When Zr3Rh2Pd (P4/mmm) is calculated with r2SCAN, the shear modulus μ is 22.7 GPa, the E is 65.1 GPa, the Poisson's ratio is 0.43, the ρ is 9.02 g/cc, the bulk modulus of elasticity is 164 GPa and the universal elastic anisotropy index is 3.4.
When Nb<sub>2</sub>CuZn (P4/mmm) is calculated with r2SCAN, the cell volume per atom is 15 Å³/atom.
We ran r2SCAN+rVV10 on 4H-tin disulfide (P6<sub>3</sub>mc) and found that its ab-plane effective electron mass is 0.36 m_0 and its electron effective mass along c is 0.63 m_0.
When ZnHfCl<sub>6</sub> (P-31c) is calculated with r2SCAN+rVV10, the hole effective mass in the ab plane is 4.1 m_0 and the c-axis hole effective mass is 14 m_0.
We ran r2SCAN on Cr<sub>2</sub>FeAl (F-43m) and found that its θ<sub>CW</sub> is -2490 K.
When Co3NiAl4 (P4/mmm) is calculated with r2SCAN (remark: metallic, and in good metals electrons carry most of the heat), the ratio of bulk modulus to shear modulus is 1.52, the compressional wave velocity is 7.35 km s⁻¹, the shear sound velocity is 4.35 km s⁻¹, the v<sub>m</sub> is 4.82 km s⁻¹, the Debye temperature T<sub>D</sub> is 636 K and the minimum lattice thermal conductivity is 1.8 W/m·K.
We ran r2SCAN on tungsten monohydride (P6<sub>3</sub>/mmc) and found that its unscreened Drude plasma frequency ħω_p is 5.11 eV, its minimum Drude plasma frequency over polarization directions is 3.64 eV, its solar absorptivity of the opaque material is 46 %, its VLT (10 nm film) is 23 %, its hyperbolic window width is 0.00 eV and its average imaginary part of the interband relative permittivity (800–2500 nm) is 24.
We ran r2SCAN+rVV10 on C<sub>5</sub>H<sub>9</sub>BCl<sub>3</sub>CuNO<sub>3</sub> (Cc) and found that its mean Bader effective charge Q<sub>B</sub> of Cl is -0.64 e.
When Ca2Al3 (Fdd2) is calculated with r2SCAN, the average volume of calcium atoms by Bader partitioning is 15.7 Å3 and the average volume of aluminum atoms by Bader partitioning is 30.4 Å3.
We ran r2SCAN+rVV10 on LiPd(IO<sub>3</sub>)<sub>4</sub> (P-1) and found that its total magnetic moment per atom is 0.0 μ_B/atom.
We ran r2SCAN on ScRuB<sub>2</sub> (Pnma) and found that its perceptual lightness L* is 77, its a* value is 0.00, its b* coordinate in CIELAB colour space is 5 and its chroma in the CIE L*a*b* colour space is 5.
When K<sub>2</sub>LiCrCl<sub>6</sub> (P-3m1) is calculated with r2SCAN+U+rVV10, the formation energy from the elements is -1.9 eV atom⁻¹.
When scandium oxysulfide (P-3m1) is calculated with r2SCAN shifted to the HSE06 gap, the direct absorption onset at α = 1 μm⁻¹ is 3.94 eV, the theoretical E<sub>onset</sub> − E<sub>g</sub> is 0.74 eV, the direct absorption onset at α = 10 μm⁻¹ is 4.05 eV, the direct absorption coefficient at 589 nm is 0.00 per μm and the ideal solar cell efficiency for a 0.5 μm thick absorber with direct absorption only is 0.0 %.
When AgInHfS<sub>4</sub> (Imma) is calculated with r2SCAN, the E above hull is 17 meV atom⁻¹, the energy of cohesion is 4.44 eV atom⁻¹, the ρ is 5.59 g/cc and the spin-orbit-corrected formation energy per atom is -1.083 eV atom⁻¹.
When Y<sub>6</sub>PtIn<sub>2</sub> (P-62m) is calculated with r2SCAN, the magnetic moment on the platinum atom is 0.05 μ_B and the magnetic moment on the indium atom is -0.09 μ_B.
We ran r2SCAN on Sc<sub>4</sub>Au<sub>5</sub>Zn (P4/mmm) and found that its interband ε<sub>2</sub> at 3 eV is 9.5 and its interband ε<sub>2</sub> at 5 eV is 7.1.
We ran HSE06 on RbNaAgH<sub>3</sub> (P2<sub>1</sub>/m) and found that its theoretical band gap is 3.4 eV.
When orthorhombic CsZn2HP2O8 (Cmce) is calculated with r2SCAN, the effective electron mass in the a direction is 0.49 m_0, the electron effective mass along c is 0.50 m_0 and the electron effective mass along [010] is 0.60 m_0.
We ran r2SCAN on Sr<sub>3</sub>Sn<sub>4</sub> (Immm) and found that its interband ε<sub>2</sub> at 0.5 eV is 20, its interband ε<sub>2</sub> at 0.75 eV is 17, its interband ε<sub>2</sub> at 1 eV is 15, its interband ε<sub>2</sub> at 1.25 eV is 9.3, its interband ε<sub>2</sub> at 1.5 eV is 7.3 and its interband ε<sub>2</sub> at 2 eV is 12.
We ran r2SCAN on CsPdCr<sub>2</sub>O<sub>8</sub> (P-3) and found that its theoretical band gap is 0.6 eV.
When La<sub>2</sub>Ir<sub>4</sub>Ga<sub>3</sub>Al (P-4m2) is calculated with r2SCAN, the cell volume per atom is 19 Å³/atom.
We ran r2SCAN on pyrochlore iridate Pr<sub>2</sub>Ir<sub>2</sub>O<sub>7</sub> and found that its bulk modulus of elasticity is 206 GPa. As measured, it has a bulk modulus of 181.2 GPa (pyrochlore, powder, 300 K, high-pressure synchrotron XRD).
When Na<sub>2</sub>BeSiSe<sub>4</sub> (I-4) is calculated with r2SCAN, the theoretical band gap is 3.4 eV.
When Sr<sub>2</sub>Rh<sub>2</sub>Ge (C2/c) is calculated with r2SCAN, the perceptual lightness L* is 78, the a* value is -3, the b* coordinate in CIELAB colour space is 6 and the chroma in the CIE L*a*b* colour space is 6.